Calculated properties

| Crystal | Space group | System | Method | Remark | Result | measured |
|---|---|---|---|---|---|---|
| Ba1 H5 La1 | C2/c | - | PBEsol | - | hole effective mass (harmonic mean over directions) 0.708 mₑ | - |
| Fe2 V1 | I4/mmm | - | TM | doubtful | density of states N(E) averaged over approximately EF ± 0.2 eV 0.563 states/eV per atom; ⟨vF⟩ 3.888 10⁵ m/s; degree of spin polarisation around EF 5.35 %; max. atomic spin moment ms 2.102 Bohr magnetons | - |
| ordered FeAl0.5Ga1.5O4 | R-3m | - | r2SCAN | not the ground state; doubtful: the run may have ended in a false, metastable or unconverged electronic or spin state | density of states N(E) averaged over approximately EF ± 0.4 eV 0.391 states/eV per atom; degree of spin polarisation around EF -99.08 % | - |
| GaAl2NP2 | Imm2 | - | r2SCAN | - | calculated VBM–CBM gap 0.9 eV | - |
| As1 Cu3 Se4 | P-43m | - | HSE06 | without LO-TO splitting | top zone-centre optical mode 249 cm-1 | - |
| Al4 N2 P1 Sb1 | Pm | +0.5% uniaxial strain along [001] | BLYP | - | density of states N(E) averaged over approximately EF ± 0.2 eV 0.117 states/eV per atom; E(ε) − E(0) 0.123 meV/atom; uniaxial stress (+ tensile, − compressive) 0.596 GPa | - |
| Cd1 Co2 Ge2 | P-3m1 | - | HISS | - | calculated VBM–CBM gap 0.0 eV | - |
| Cd1 Ni4 Sc1 | F-43m | - | mBEEF | - | mean atomic volume 13 Å³/atom | - |
| Hf1 N3 Nb1 Zr1 | P3m1 | - | MACE-MPA-0 (machine-learned potential) | - | incompressibility 275 GPa | - |
| rock-salt MgSe | - | +1.5% biaxial strain in the (110) plane | PBEsol | without LO-TO splitting | top zone-centre optical mode 185 cm-1 | - |
| Ba1 Mo1 O4 | Cmcm | - | PBEsol | - | calculated VBM–CBM gap 4.0 eV | Ba1 Mo1 O4 (scheelite, I41/a): optical gap = 4.3 eV (powder, solid-state synthesis at 900 C, crystallite size 154 nm, UV-Vis absorption) |
| ordered Mg0.5Hg0.5S | P3m1 | +1.5% uniaxial strain along [1-100] | PBEsol | without LO-TO splitting | top zone-centre optical mode 349 cm-1 | - |
| Ba1 Ca2 Cs2 Se4 | C2/m | - | PET-OMAD-S (machine-learned potential) | - | enthalpy of formation -1.6 eV atom⁻¹ | - |
| ordered CaS0.75Se0.25 | P4/mmm | at 1.5 GPa | r2SCAN | - | mean atomic volume 23 Å³/atom | - |
| ordered Cd0.25Hg0.5Zn0.25Te | P-4m2 | -1% biaxial strain in the (110) plane | Stillinger-Weber (force field) | without LO-TO splitting | top zone-centre optical mode 258 cm-1 | - |
| Rb3GaF6 | P-1 | - | DD-r²SCANH | - | calculated VBM–CBM gap 11.9 eV | - |
| ordered Rb2Se0.5Te0.5 | P4/mmm | - | mTASK | - | me* 0.42 mₑ | - |
| 2H-VTe2 | - | - | rVV10 | without LO-TO splitting | top zone-centre optical mode 272 cm-1 | - |
| Ag1 Rh2 Y3 | P4/mmm | +0.75% biaxial strain in the (001) plane | r2SCAN | doubtful | density of states N(E) averaged over approximately EF ± 0.2 eV 0.703 states/eV per atom; E(ε) − E(0) 0.951 meV/atom | - |
| Ba1 Cd1 O1 Se1 | P63mc | - | MACE-MPA-0 (machine-learned potential) | - | enthalpy of formation -1.7 eV atom⁻¹ | - |
| Ba4 Bi3 O10 Sb1 | P1 | - | r2SCAN | - | me* 0.76 mₑ | - |
| Ge2 Pt1 Zr1 | P4/nmm | - | r2SCAN | - | phonon-limited in-plane resistivity ρab at room temperature 32.24 μΩ-cm; c-axis ρe-ph at room temperature 61.82 μΩ-cm; λep 0.702; electron MFP at room temperature 4.353 nm | - |
| hexagonal InGaO3 | P63/mmc | -0.75% uniaxial strain along [11-20] | r²SCAN+D4 | - | mean atomic volume 11 Å³/atom | unstrained InGaO3 (P63/mmc): volume = 11.42 Å³/atom (diffraction) |
| Br4 Cl4 Cs1 Fr3 | Amm2 | - | HSE06 | doubtful | hole effective mass (harmonic mean over directions) 1.887 mₑ | - |